compound; symmetry; functional; modulus of rigidity (G) [GPa]; elastic modulus [GPa]; Poisson's coefficient ν; D_calc [g/cm³]; bulk modulus under hydrostatic loading [GPa]; A^U; observed
Ti3Ir2Au; No. 123; r²SCAN; 78.8; 209; 0.32; 12.9; 197; 0.45; -
Pt2SnSe6; C2/m; r²SCAN+rVV10; 24.1; 60.7; 0.26; 7.73; 31.9; 3.9; -
Fe4O5; No. 63; r²SCAN+U; 65.4; 176; 0.34; 5.58; 187; 1.2; bulk modulus 188 GPa (high-pressure Fe4O5, powder, 300 K, synchrotron XRD in diamond-anvil cell)
YZr3; No. 194; r²SCAN; 41.0; 105; 0.27; 5.94; 76.8; 0.07; -
LaCu2Ga3; No. 191; r²SCAN; 52.7; 134; 0.27; 7.61; 96.5; 0.21; -
Heusler MgNi2Sb; -; r²SCAN; 45.9; 123; 0.34; 7.67; 128; 2.2; -
Ag7NiF12; No. 148; r²SCAN+U; 7.8; 21.0; 0.34; 4.25; 22.5; 0.70; -
Nb2Co5Ir; No. 38; r²SCAN; 101; 262; 0.29; 11; 206; 0.12; -
RhIrO4; No. 65; r²SCAN; 106; 283; 0.33; 9.46; 271; 3.0; -
Sc3ZrGe2C2; P3m1; r²SCAN; 82.9; 202; 0.22; 4.94; 120; 0.02; -
KGd(CO3)2; No. 15; r²SCAN; 25.0; 65.4; 0.31; 3.94; 52.4; 4.5; -
SrPS4; No. 2; r²SCAN+rVV10; 9.6; 25.7; 0.34; 2.76; 26.5; 5.5; -
Y2ScGa2; No. 12; r²SCAN; 38.8; 97.2; 0.25; 4.98; 65.2; 1.3; -
BaPt3P; No. 129; r²SCAN; 48.6; 130; 0.33; 12.8; 128; 0.08; -
Sc6Co5Ni; Cmmm; r²SCAN; 65.2; 161; 0.24; 5.54; 102; 0.03; -
Lu5In3O; No. 140; r²SCAN; 51.4; 124; 0.21; 9.48; 70.9; 0.28; -